DFT results

## orthorhombic CoPS (cobalt phosphosulfide) (Pca2$_{1}$, No. 29)
DFT-PBE results
magnetization M: 0.0 μB per atom

## triclinic CrRuF$_{8}$ (P$\bar{1}$, No. 2)
r2SCAN+U results
magnetization M: 0.0 μB per atom

## hexagonal ZrNbVB$_{6}$ (P6mm, No. 183)
DFT-PBE results
bulk modulus B$_{0}$: 267 GPa

## orthorhombic Cs$_{4}$BaEuTe$_{4}$ (I222, No. 23)
DFT-PBE results
largest atom-resolved magnetic moment: 6.87 μ_B
magnetization: 0.14 T
energy advantage of parallel spin alignment over the best alternative arrangement: 0.0 meV per magnetic atom

## hexagonal YPdZn (P$\bar{6}$2m, No. 189)
DFT-r2SCAN results
calculated band-gap energy: 0.0 eV

## tetragonal RbCu$_{4}$TeS$_{2}$ (P4/mmm, No. 123)
DFT-r2SCAN results
heat of formation: -0.4 eV per atom

## monoclinic FeHPO$_{3}$ (iron(II) phosphite) (P2$_{1}$, No. 4)
r2SCAN+U results
volume: 13 A^3/atom

## trigonal Mg$_{2}$CdP$_{2}$ (P$\bar{3}$m1, No. 164)
r2SCAN+rVV10 results
calculated band-gap energy: 0.9 eV

## Ba2MgFeO6 (Fm-3m)
DFT-r2SCAN results
largest atom-resolved magnetic moment: 2.26 μ_B
magnetization: 0.37 T
magnitude of the spin polarisation P at the Fermi energy: 100 %
energy advantage of parallel spin alignment over the best alternative arrangement: 53 meV per magnetic atom

## zinc-blende GaAs (F-43m)
r2SCAN+rVV10 results
heat of formation: -0.4 eV per atom
lab value: formation enthalpy -71 kJ/mol, or -0.37 eV/atom (298 K, thermochemical tables)

## tetragonal LiBF$_{4}$ (lithium tetrafluoroborate) (I$\bar{4}$2m, No. 121)
DFT-r2SCAN results
heat of formation: -3.1 eV per atom
lab value: LiBF4 (orthorhombic): formation enthalpy -1876 kJ/mol (298.15 K)

## Mn2Co2Ge (R-3m)
DFT-r2SCAN results
heat of formation: -0.2 eV per atom

## tetragonal Ba$_{2}$ZnO$_{2}$Br$_{2}$ (I4/mmm, No. 139)
DFT-r2SCAN results
volume: 22 A^3/atom

## monoclinic Mn$_{2}$NbO$_{3}$F$_{3}$ (P2$_{1}$, No. 4)
a study of an altermagnet's splitting in HSE06 (with r2SCAN+U's k-mesh correction) results
remark: from a coarse k-mesh
mean AM spin splitting at the HSE06 level: 0.063 eV

## trigonal SrAs$_{2}$O$_{6}$ (P$\bar{3}$1m, No. 162)
PBEsol, at 300 K with vibrations results
PBEsol volume at room temperature including vibrational effects: 12.60 A^3/atom

## cubic Cs$_{2}$BiTaO$_{6}$ (Fm$\bar{3}$m, No. 225)
DFT-HSE06 results
calculated band-gap energy: 1.3 eV

## cubic Li$_{4}$Fe$_{3}$O$_{8}$ (P4$_{1}$32, No. 213)
r2SCAN+U results
heat of formation: -1.7 eV per atom

## CuZr3S6 (Cm)
DFT-r2SCAN results
density ρ: 4.23 g/cm³
cohesion energy: 5.45 eV per atom
DOS at the Fermi level: 0.352 per eV per atom

## elpasolite Cs$_{2}$KScCl$_{6}$
DFT-r2SCAN results
magnetization M: 0.0 μB per atom

## trigonal CaBeO$_{2}$ (P3$_{1}$21, No. 152)
DFT-HSE06 results
calculated min. direct gap: 7.08 eV

## orthorhombic Rb$_{2}$VO$_{3}$ (Cmcm, No. 63), bands: r2scan, kelvin: 600
r2SCAN+DMFT on the frontier bands at 600 K, paramagnetic results
E$_{g}$ from paramagnetic frontier-band DMFT: 3.2 eV
long-time local moment m$_{z}$ (frontier-band DMFT, PM phase): 1 μ_B
single-axis instantaneous local moment (frontier-band DMFT): 1 μ_B

## Bi2MnFeO6 (Cm)
r2SCAN+rVV10 results
largest atom-resolved magnetic moment: 3.65 μ_B
magnetization: 0.09 T
energy advantage of parallel spin alignment over the best alternative arrangement: -120 meV per magnetic atom

## monoclinic Na$_{7}$V$_{2}$F$_{11}$ (C2/m, No. 12)
r2SCAN+U results
largest atom-resolved magnetic moment: 2.21 μ_B
magnetization: 0.00 T
energy advantage of parallel spin alignment over the best alternative arrangement: -11 meV per magnetic atom

## α-hafnium nitride bromide
G₀W₀@r2SCAN results
calculated E$_{g}$,dir − E$_{g}$ (G0W0, no excitonic effects): 0.00 eV